## KO3At (R3c)
DFT (r2SCAN) results
average volume per atom: 16.7 Å³ per atom

## Sn3GeS8 (P1)
hybrid DFT (HSE06) results
average volume per atom: 29.1 Å³ per atom

## ScTiNO2 (I212121)
TM results
average volume per atom: 10.9 Å³ per atom

## V2In (I4/mmm)
HSEsol results
average volume per atom: 15.3 Å³ per atom

## Mg5CdZn4Sn2 (I4/mmm), (001) in-plane biaxial strain of +2.4%
DFT (PBEsol) results
average volume per atom: 19.8 Å³ per atom

## Cd3MgS3Se (R3m)
DFT-LDA results
average volume per atom: 24.2 Å³ per atom

## GaAlSb2 (R3m)
DFT-LDA results
average volume per atom: 28.4 Å³ per atom

## ZnAlPSe (R3m), +2.4% biaxial strain in the (0001) plane
DFT (PBEsol) results
average volume per atom: 22.0 Å³ per atom

## CdZn4SeTe4 (R3m), (10-10) in-plane biaxial strain of -2.4%
hybrid DFT (HSE06) results
average volume per atom: 28.2 Å³ per atom

## Si7C (P-4m2), (001) in-plane biaxial strain of -0.5%
DFT (r2SCAN) results
average volume per atom: 17.2 Å³ per atom

## MoAlB MAB phase (Cmcm)
DFT-LDA results
average volume per atom: 11.3 Å³ per atom
experiment: volume 11.61 Å³/atom (diffraction)

## Ta2SiP (P4mm)
HSE12s results
average volume per atom: 15.4 Å³ per atom

## SrIrCuZn (R3m)
DFT (PBEsol) results
average volume per atom: 20.7 Å³ per atom

## Cu2HgBr3I (P1)
PET-OMAD-S (machine-learned potential) results
average volume per atom: 28.2 Å³ per atom

## HfTe (P-6m2), at 8 GPa
HSE12s results
average volume per atom: 21.8 Å³ per atom

## Mg2Zn3S4Te (R3m), -0.75% biaxial strain in the (0001) plane
r²SCAN+rVV10+SOC results
average volume per atom: 22.1 Å³ per atom

## Sc2Zn2Sn (Cmmm)
DFT (r2SCAN) results
average volume per atom: 19.1 Å³ per atom

## LiRhAl2 (Fm-3m)
hybrid DFT (HSE06) results
average volume per atom: 13.4 Å³ per atom
experiment: volume 13.35 Å³/atom (diffraction)

## RuSn (Pm-3m)
DFT (PBEsol) results
average volume per atom: 16.4 Å³ per atom

## RbNaO (F-43m)
DFT (r2SCAN) results
average volume per atom: 20.5 Å³ per atom

## MgAgAs-type TiPtGe, under an applied pressure of 12 GPa
DFT-LDA results
average volume per atom: 15.9 Å³ per atom

## scheelite SrWO4 (I41/a)
DFT (r2SCAN) results
average volume per atom: 14.7 Å³ per atom

## cesium tellurium iodide (Fm-3m)
DFT (PBEsol) results
average volume per atom: 43.5 Å³ per atom

## Ir2ZnGe (Fm-3m)
rev-vdW-DF2 results
average volume per atom: 14.1 Å³ per atom

## Sr2InTaO6 (Fm-3m)
SCAN results
average volume per atom: 13.6 Å³ per atom
experiment: volume 13.84 Å³/atom (diffraction)

## Rh2IrSb (I4/mmm)
SevenNet-l3i5 (machine-learned potential) results
remark: doubtful: it relaxed to a cell whose proportions differ from the given one's by over 8%
average volume per atom: 15.8 Å³ per atom

## Hg5STe4 (R3m)
DFT (r2SCAN) results
average volume per atom: 33.5 Å³ per atom

## Zr2Rh6B (Fm-3m)
hybrid DFT (HSE06) results
average volume per atom: 14.1 Å³ per atom

## CoInSb (F-43m)
MS2 results
average volume per atom: 18.9 Å³ per atom

## Ca2Cu2BiAs (P-6m2)
hybrid DFT (HSE06) results
average volume per atom: 22.7 Å³ per atom

## AgAuGe2Se2S4 (Cm)
BEEF-vdW results
average volume per atom: 26.7 Å³ per atom

## Sn4ZnTe5 (I4)
hybrid DFT (HSE06) results
average volume per atom: 31.0 Å³ per atom